DFT results

Zn2IrRuScMg (P1) by BLYP -> calculated band gap 0.00 eV
GaAuSe2(101) surface (P4_2/m), 8.8 Å film by HSEsol -> calculated band gap 3.04 eV
La4Br5Cl(010) surface (C2/m), 4.0 Å film by HSE -> calculated band gap 0.72 eV
Al2Zn3Pd2 (C2/m) by vdW-DF-cx -> calculated band gap 0.00 eV
Mo11V(001) surface (Immm), 13.2 Å film by HSE -> calculated band gap 0.00 eV
Zr2VSe6 (C2/m) by HSE03 -> calculated band gap 0.00 eV
ScRu2Bi (Fm-3m), (110) surface, 9.1 Å film by mBEEF -> calculated band gap 0.00 eV
Ga3InN2As2(010) surface (Cm), 7.2 Å film by HSE -> calculated band gap 0.92 eV
Sn3InNi2 (P4_2/mcm) by r2SCAN+rVV10 -> calculated band gap 0.00 eV
GeSiC2(100) surface (Ama2), 13.2 Å film by r2SCAN+SOC (remark: doubtful: the cells may differ in a second way, such as a distortion that only some of them made, so their differences needn't come from the stated change) -> calculated band gap 0.00 eV
Co6Ru(10-11) surface (R-3), 12.4 Å film by HSE -> calculated band gap 0.00 eV
CuCa2O3 (Immm) by HSE -> calculated band gap 0.00 eV; vs experiment: band gap = 1.7 eV (electron spectroscopy)
NiRh4Si2 (R-3m) by GGA-PBEsol -> calculated band gap 0.00 eV
TiTe2 (P6_3mc) by HSE12s+SOC -> calculated band gap 0.00 eV; vs experiment: TiTe2 (P-3m1): band gap = 0 eV (metallic, no gap)
Al4Cu2Co, (100) slab, about 12 Å thick (on the ordered crystal's own axes) by GGA-PBEsol -> calculated band gap 0.00 eV
La4Mg5Ca(110) surface (P4/mmm), 11.1 Å film by GGA-PBEsol -> calculated band gap 0.00 eV
AgPd3Ti2(110) surface (P4/mmm), 8.0 Å film by HSE -> calculated band gap 0.00 eV
Ni2ScB2C, (100) slab, about 8 Å thick (on the ordered crystal's own axes), with Cu for the outermost Ni by HSE -> calculated band gap 0.00 eV
GaFeCsF6(11-20) surface (P312), 5.4 Å film by GGA-PBEsol -> calculated band gap 0.66 eV
Sn2Nb(101) surface (I4/mcm), 8.6 Å film by GGA-PBEsol -> calculated band gap 0.00 eV; vs experiment: bulk Sn2Nb (Fddd): band gap = 0 eV (a metal, no gap)
Ni2ScSb(10-10) surface (P6_3/mmc), 7.2 Å film by HSE -> calculated band gap 0.00 eV
Sn2ZrS2Se4 (Cm) by HSE06+D3(BJ) -> calculated band gap 0.94 eV
Sr2CuSi2O7 (P-421m) by LDA (remark: doubtful: the gap is so narrow that the bands may be crossed or inverted) -> calculated band gap 0.02 eV
AuAgCs2Cl6(100) surface (I4/mmm), 10.8 Å film by HISS+SOC -> calculated band gap 2.70 eV